Simulation summary

According to DFT-r2SCAN, tantalum (space group Im-3m) (-1% biaxial strain in the (111) plane) has a DOS within ~0.2 eV of E_F of 1.278 states/eV per atom, a Fermi velocity averaged over the Fermi surface of 6.139 10⁵ m/s, a Drude plasma energy ħω_p averaged over directions of 8.923 eV, an ab-plane unscreened plasma frequency of 8.930 eV, a c-axis Drude plasma frequency of 8.909 eV and a product of resistivity and electron mean free path, averaged over directions of 4.295 10⁻¹⁶ Ω m². When unstrained Ta (Im-3m) is measured, the plasma energy is 6.2 eV and the plasma energy is 7.2 eV (295 K, Drude fit).
According to DFT-r2SCAN, Na4SrP2 (space group R-3m) (remark: without LO-TO splitting) has a top zone-centre optical mode of 263 cm^-1.
At the optB88-vdW level, Mo2IrRh (space group P4/mmm) (+1.6% biaxial strain in the (001) plane) shows a DOS within ~0.2 eV of E_F of 0.559 states/eV per atom, a Fermi velocity averaged over the Fermi surface of 6.565 10⁵ m/s, a ΔE vs. the undeformed cell of 11.02 meV/atom and a mean in-plane stress σ_∥ (positive = tensile) of 7.478 GPa.
At the DFT-r2SCAN level, La7In (space group Fm-3m) shows a formation energy per atom of -0.15 eV/atom.
According to DFT-r2SCAN, SrSn3Te3Se (space group Amm2) (remark: without LO-TO splitting) has a top zone-centre optical mode of 142 cm^-1.
At the PET-OMat-S (machine-learned potential) level, ordered Sr0.25Ba0.75S (space group P4/mmm) shows a single-crystal elastic constant C44 of 19.51 GPa, a Poisson's ratio from the Hill-averaged bulk and shear moduli of 0.248, a v_L (polycrystal) of 4.344 km/s, a polycrystalline transverse sound velocity of 2.514 km/s and a θ_D from the mean sound velocity of 260.8 K.
According to BEEF-vdW, Hf3Al2B4 (space group R32) (+1.6% uniaxial strain along [1-100], other dimensions held) has a calculated electronic band gap of 0.00 eV.
According to DFT-r2SCAN, Ga2AlBP4 (space group Amm2) (-3% uniaxial strain along [010]) (remark: doubtful) has an average high-frequency dielectric constant of 9.280 and a static refractive index n(0) averaged over directions of 3.046.